First-principles data

BaPtSi3 (I4mm), -4.5% isotropic strain within the (001) plane by PET-OMAD-S (machine-learned potential) → strain-induced change in total energy 44.29 meV per atom, mean in-plane stress (negative in compression) -8.807 GPa
In4NPAs2 (P3m1) by PET-MAD-S 1.6 (machine-learned potential) → cell volume per atom 24.2 Å3/atom
Ni2SiGe (Fm-3m), at 8 GPa by MACE-MPA-0 (machine-learned potential) → cell volume per atom 11.6 Å3/atom
C2Cl4N3P (Cmcm), +1.5% isotropic strain within the (010) plane by r2SCAN+D3(BJ) → cell volume per atom 19.8 Å3/atom
SiSe2 (silicon diselenide) (Ibam), [100] axis strained uniaxially by -1.5% by DFT (LDA) → hole effective mass (harmonic mean over directions) 1.482 m0
MnZn13 (C2/m) by DFT-PBEsol → electronic DOS in a window of about ±0.4 eV centered on the Fermi energy 0.293 states/eV per atom, spin polarisation near the Fermi level -13.34 %, largest local spin magnetic moment μ_spin 1.396 μB
SrBi4O6Br2 (I4/mmm) by HSE06+D3(BJ) → enthalpy of formation -1.50 eV atom⁻¹
As2O3 (arsenic trioxide) (P6_3mc), at 12 GPa by mBEEF → theoretical bandgap energy 1.59 eV [measured: As2O3 (phase not stated) at ambient pressure: band gap = 4.0 eV]
Sr2CaBr6 (C2/m), +1.5% uniaxial strain along [001], other dimensions held by PET-OMAD-S+D3(BJ) (machine-learned potential) → strain-induced change in total energy 0.906 meV per atom, applied uniaxial stress (σ > 0 for tension) 0.600 GPa
half-Heusler TiPtGe (F-43m), [110] axis strained by +1.5%, remaining dimensions unchanged by hybrid DFT (HSE06) → theoretical minimum direct band gap 2.481 eV, hole effective mass (harmonic mean over directions) 0.599 m0, strain-induced change in total energy 3.405 meV per atom, applied uniaxial stress (σ > 0 for tension) 4.141 GPa
RbSeO4 (P-1) by mBEEF → cell volume per atom 19.1 Å3/atom
NbV4Rh (F-43m), [001] axis strained uniaxially by -3% by PET-MAD-S 1.6 (machine-learned potential) → strain-induced change in total energy 4.391 meV per atom, applied uniaxial stress (σ > 0 for tension) -3.307 GPa
Pb2CdS3 (I4/mmm) by hybrid DFT (HSE06) → theoretical bandgap energy 0.84 eV
CsO2Cl (Cmcm) by DFT (r2SCAN) → me* 0.79 m0
W4SiC (P4/mcc) by DFT (r2SCAN) → enthalpy of formation 0.14 eV atom⁻¹
ZrPdAuIn (F-43m) by DFT (r2SCAN) → electronic DOS in a window of about ±0.2 eV centered on the Fermi energy 0.418 states/eV per atom, average Fermi velocity 6.165 10⁵ m/s, Hill-averaged shear modulus GH 28.11 GPa, aggregate Young's modulus Y (VRH) 79.24 GPa, second-order elastic constant C11 155.3 GPa, second-order elastic constant C12 140.7 GPa
La2Te2S (R-3m) by rev-vdW-DF2 → me* 0.51 m0
Mn3N2 (manganese(II) nitride) (I4/mmm) by hybrid DFT (HSE06) (remark: not the ground state) → largest local spin magnetic moment μ_spin 3.395 μB [measured: ordered moment = 3.4 μB (for Mn, 11 K, neutron powder diffraction)]
Ni2MnGa (I4/mmm) by TPSS → electronic DOS in a window of about ±0.2 eV centered on the Fermi energy 0.420 states/eV per atom, average Fermi velocity 4.972 10⁵ m/s, spin polarisation near the Fermi level 8.81 %, largest local spin magnetic moment μ_spin 3.267 μB [measured: Ni2MnGa (phase not stated): ordered moment = 2.8 μB (for Mn, 100 K, polarised neutron diffraction)]
CuHg2AlSe4 (Cm) by PET-MAD-S 1.6 (machine-learned potential) → cell volume per atom 25.4 Å3/atom
TaSe2 (tantalum diselenide) (Fmm2), +2% isotropic strain within the (010) plane by r2SCAN+D3(BJ) → lattice parameter a 3.526 Å, b-axis lattice constant 12.97 Å, cell length c 6.074 Å, ρ 8.105 g/cm^3, average distance from each atom to its closest neighbor 2.606 Å, minimum first-shell distance around Se 2.606 Å [measured: unstrained TaSe2 (α): density = 8.6 g/cm³]
PdCoNiAuIn6 (Pm), -3% isotropic strain within the (001) plane by DFT (r2SCAN) (remark: doubtful) → strain-induced change in total energy 19.79 meV per atom
TiAg (Pm-3m) by r2SCAN-L → net spin moment 0.57 μB/atom
Ge2SnS3 (P-3m1) by DFT-PBEsol → ρ 4.863 g/cm^3, average distance from each atom to its closest neighbor 2.713 Å, lattice parameter a 3.859 Å, cell length c 9.536 Å, avg. NN distance at the Ge site (6 neighbors) 2.687 Å